PBEsol gives tetragonal BaRu2SiP (I4mm) an incompressibility of 82 GPa.
PBEsol+DMFT gives tetragonal ordered ScMoSn0.75Ge0.25 (I4mm) (with the lattice vectors of Sc4Nb4Sn3Ge) a largest screened d-shell local moment in the paramagnetic phase of 0.140 Bohr magnetons, a largest instantaneous d-electron local moment of 1.791 Bohr magnetons and a mass enhancement factor of 1.072.
PET-OMat-S (machine-learned potential) predicts that orthorhombic BaCaBeSb2 (Cmc21) (under biaxial strain of -0.8% in the (100) plane) (remark: without LO-TO splitting) has a top zone-centre optical mode of 350 cm⁻¹.
HSE06 gives trigonal CuPd2In3 (P-3m1) (remark: without LO-TO splitting) a top zone-centre optical mode of 150 cm⁻¹.
r2SCAN+D3(BJ) gives orthorhombic Mg2PdO4 (Cmmm) a wavenumber of the lowest-lying optical phonon at the Brillouin zone centre (negative if imaginary) of 170.9 cm⁻¹, an average high-frequency dielectric constant of 4.643 and a direction-averaged n(0) of 2.155.
PBEsol predicts that monoclinic cobalt diarsenide (P21/c) (-1% [010] uniaxial strain) has a wavenumber of the lowest-lying optical phonon at the Brillouin zone centre (negative if imaginary) of 102.0 cm⁻¹, a mean phonon thermal conductivity κph at a temperature of 300 K of 28.56 W m⁻¹ K⁻¹ and a directionally averaged lattice thermal conductivity at 300 K without isotope scattering of 28.56 W m⁻¹ K⁻¹. Experimentally, unstrained CoAs2 (P21/c) has a thermal conductivity of 11.7 W/(m K) (polycrystal, 300 K, total thermal conductivity).
MS-PBEl gives cubic Ti6Al2O (Fm-3m) a ΔHf of -0.8 eV atom⁻¹.
LDA predicts that monoclinic Zr6InGa2N3 (C2/m) (remark: doubtful: it includes the strain energy of another functional's geometry) has a ΔHf of -1.4 eV atom⁻¹.
r2SCAN gives cubic Ir7Ga (Fm-3m) a volume of 14 A^3/atom.
PET-OMat-S (machine-learned potential) predicts that tetragonal CaYPt2 (P4/mmm) has an elastic tensor component C44 of 30.12 GPa, a ν_VRH of 0.330, a longitudinal acoustic velocity (polycrystalline average) of 3.420 km s⁻¹, a vt (polycrystal) of 1.723 km s⁻¹ and an elastic-constant Debye temperature TD of 206.4 K.
DD-RSH-CAM gives triclinic ScIn2AuO6 (P-1) a theoretical electronic band gap of 4.3 eV.
MACE-MPA-0 (machine-learned potential) gives orthorhombic Ag2CdHfSe2Te2 (Fmm2) (remark: without LO-TO splitting) a top zone-centre optical mode of 203 cm⁻¹.
PBEsol predicts that tetragonal Ti2TaWN2 (P4mm) has a wavenumber of the lowest-lying optical phonon at the Brillouin zone centre (negative if imaginary) of 77.63 cm⁻¹.
PET-MAD-S 1.6 (machine-learned potential) predicts that Zn8SeTe7 (P-42m) has a VRH shear modulus G of 24.28 GPa, an E_VRH of 62.41 GPa, an elastic tensor component C11 of 69.60 GPa, an elastic tensor component C12 of 37.56 GPa, an elastic tensor component C13 of 38.21 GPa and an elastic tensor component C33 of 68.76 GPa.
PET-OMat-S (machine-learned potential) gives orthorhombic La4CuIn3 (Pmm2) (+1% [010] uniaxial strain, lateral dimensions fixed) (remark: without LO-TO splitting) a top zone-centre optical mode of 148 cm⁻¹.
PBEsol predicts that HfMoNb2Ge2 (I4mm) has a volume of 17 A^3/atom.